DFT results

With DFT-PBE, we obtain for zinc-blende GaAs [F-43m] a Hill shear modulus of 38.78 GPa, an isotropic Young's modulus in the Voigt–Reuss–Hill (VRH) scheme of 94.77 GPa, an elastic stiffness coefficient c<sub>11</sub> of 93.64 GPa, an elastic stiffness coefficient c<sub>44</sub> of 48.66 GPa, an isotropic Poisson ratio (VRH) of 0.222 and a Vickers hardness predicted by an empirical model of 5.856 GPa. In the lab, it shows a shear modulus of 48.7 GPa, a Young's modulus of 116 GPa, a C11 of 118 GPa (cubic, single crystal, 298 K), a C44 of 59 GPa (cubic, single crystal, 298 K, adiabatic), a Poisson's ratio of 0.24 and a Knoop hardness of 7.35 GPa (Knoop microindentation).
With DFT (LDA), we obtain for BiScO3 [R3m] a mean atomic volume of 13.8 A^3/atom. As measured, BiScO3 (C2) has a volume of 13.73 Å³/atom (diffraction).
Calculations on Bi<sub>2</sub>Te<sub>2</sub>Se [R-3m, No. 166] (-3% biaxial strain in the (0001) plane) with PBE+D3(BJ) (remark: without LO-TO splitting) yield a top zone-centre optical mode of 158 1/cm. As measured, unstrained Bi2Te2Se (R-3m) has a highest zone-centre phonon of 154.7 cm⁻¹ (4 K, Raman scattering).
Calculations on Hf2Cr3CN4 [R-3m] (on the lattice of Hf2Ti3CN4) with DFT (LDA) yield a magnetic moment per atom of 0.80 μB/atom.
Calculations on beta-PdBi (-0.5% biaxial strain in the (001) plane) with PET-OMAD-S (machine-learned potential) yield a mean atomic volume of 20.8 A^3/atom. In experiments on unstrained PdBi (Cmc21), the volume is 20.90 Å³/atom (diffraction).
Calculations on ThSi [P6<sub>3</sub>/mmc, No. 194] (-1.5% uniaxial strain along [0001]) with DFT (LDA) yield a mean density of states in a window of roughly ±0.2 eV centred on E<sub>F</sub> of 0.456 states/eV per atom, an average v<sub>F</sub> of 2.861 10⁵ m/s, an energy relative to the unstrained structure of 4.229 meV/atom and an applied uniaxial stress (σ > 0 for tension) of -2.818 GPa.
With rev-vdW-DF2, we obtain for GeSi<sub>5</sub>N<sub>8</sub> [I-4, No. 82] a computed E<sub>g</sub> (direct) of 3.688 eV.
With DFT-PBE, we obtain for TaGe [P6<sub>3</sub>/mmc, No. 194] a mean density of states in a window of roughly ±0.2 eV centred on E<sub>F</sub> of 0.842 states/eV per atom and an average v<sub>F</sub> of 4.082 10⁵ m/s.